NbTiZr4N6 in Amm2, orthorhombic was studied in r2SCAN, where its DOS within ~0.4 eV of E_F equals 0.335 states/eV per atom.
ordered Mo0.5W0.5Ir2Cd in P4/mmm, tetragonal was studied in PBEsol, where its calculated E_g equals 0.0 eV.
ordered CdS0.6Te0.4 in Imm2, orthorhombic was studied in HSE06, where its unit cell dimension a equals 4.348 Å, its b-axis length equals 21.89 Å, its lattice parameter c equals 6.107 Å, its mass per unit volume equals 5.220 g cm⁻³, its mean nearest-neighbor separation equals 2.606 Å and its minimum first-shell distance around Cd equals 2.542 Å.
SnNi2Ba2 in C2/c, monoclinic was studied in HISS, where its calculated E_g equals 0.0 eV.
C6H16O4P2 in P-1, triclinic (at 2 GPa) was studied in optPBE-vdW, where its CBM effective mass equals 1.03 m0.
fergusonite TaLuO4 in C2/c, monoclinic (ε_biax = +2% in the (100) plane) was studied in r2SCAN, where its cell volume per atom equals 12 Å3/atom. Measurements on unstrained TaLuO4 (P2/c) find a volume of 11.92 Å³/atom (diffraction).
Within LAK, Ti2NbSb in Ama2 (-2.25% biaxial strain in the (001) plane) is found to have a DOS within ~0.2 eV of E_F of 1.113 states/eV per atom.
NiTiSrAs2 in C2, monoclinic was studied in r2SCAN, where its heat of formation equals -0.9 eV per atom.
Within MACE-MPA-0 (machine-learned potential), TiRu6Si5 in Cmmm (-0.5% uniaxial strain along [010]) is found to have a strain-induced change in total energy of 0.321 meV atom⁻¹ and a uniaxial stress σ (positive in tension) of -1.595 GPa.
Within TASK, TbNaO2 in Imma, orthorhombic is found to have a largest on-site spin moment of 5.870 μB.
ZnBaSi in P63/mmc, hexagonal was studied in HSE12, where its calculated E_g equals 0.0 eV.
Within HSE06, AlCsS2 in C2/c, monoclinic is found to have a calculated E_g of 4.5 eV.